Simulation summary

| formula | symmetry | method | rigidity modulus [GPa] | Young's modulus [GPa] | experiment |
|---|---|---|---|---|---|
| CuNi6Ti | P4/mmm, no. 123 | r2SCAN | 93 | 244 | - |
| Ni2Ti3Zn3 | P4/mmm, no. 123 | r2SCAN | 55 | 144 | - |
| Be2MgTe3 | Cmc2_1, no. 36 | r2SCAN | 27 | 69 | - |
| SiTeTh | I4/mmm, no. 139 | r2SCAN+rVV10 | 47 | 119 | - |
| MoPdZr2 | Fm-3m, no. 225 | r2SCAN | 64 | 170 | - |
| TiMoAl6 | P4/mmm | r2SCAN | 106 | 251 | - |
| CrB-type scandium monosilicide | Cmcm, no. 63 | r2SCAN | 76 | 184 | - |
| Al3CuP2Se2 | P-4m2, no. 115 | r2SCAN | 40 | 103 | - |
| aluminum oxyfluoride | Pmmn, no. 59 | r2SCAN | 54 | 128 | - |
| Zr2Ga3 | Fdd2 | r2SCAN | 75 | 187 | - |
| NiSiY | Pnma, no. 62 | r2SCAN | 66 | 167 | - |
| Fe2Co3 | I4/mmm | r2SCAN | 122 | 304 | - |
| C2CrTi | P6_3/mmc, no. 194 | r2SCAN | 191 | 459 | - |
| Ti3SnC2 MAX phase | P63/mmc | r2SCAN | 122 | 295 | Young's modulus 245 GPa (312 MAX phase, polycrystal, 298 K, nanoindentation) |
| Ca2Hg | Pnma, no. 62 | r2SCAN | 13 | 34 | - |
| AsBaCdF | P4/nmm, no. 129 | r2SCAN+rVV10 | 29 | 74 | - |
| Be3Te4Zn | I-42m, no. 121 | r2SCAN | 37 | 91 | - |
| SbTi2Zr | Cmcm, no. 63 | r2SCAN | 42 | 112 | - |
| HfO4Sn | Cmmm, no. 65 | r2SCAN | 104 | 268 | - |
| SrCa2O3 | P-3m1 | r2SCAN | 72 | 176 | - |
| N4Sc3Ta | P6_3/mmc, no. 194 | r2SCAN | 190 | 455 | - |
| L10 AgPd | - | r2SCAN | 44 | 118 | - |
| HfIr2Si | Cmcm, no. 63 | r2SCAN | 100 | 265 | - |
| Al2Ta | Pnma, no. 62 | r2SCAN | 95 | 235 | - |
| Al4CaZn2 | Cmmm, no. 65 | r2SCAN | 30 | 80 | - |
| Ba6Ga2O8(O2) | I4/m | r2SCAN | 25 | 67 | - |
| ordered In0.875Ga0.125P | F-43m, no. 216 | r2SCAN+rVV10 | 36 | 92 | - |
| α-antimony(III) telluride | - | r2SCAN | 15 | 36 | shear modulus 18 GPa (polycrystal, 300 K, resonant ultrasound), Young's modulus 45 GPa (polycrystal, 300 K, resonant ultrasound) |
| GeO6Te2 | P2_1/c, no. 14 | r2SCAN | 25 | 62 | - |
| B4NbTi2 | Imm2, no. 44 | r2SCAN | 224 | 519 | - |
| C49 hafnium disilicide | - | r2SCAN | 102 | 244 | - |
| B3InO6 | Ibam, no. 72 | r2SCAN | 61 | 162 | - |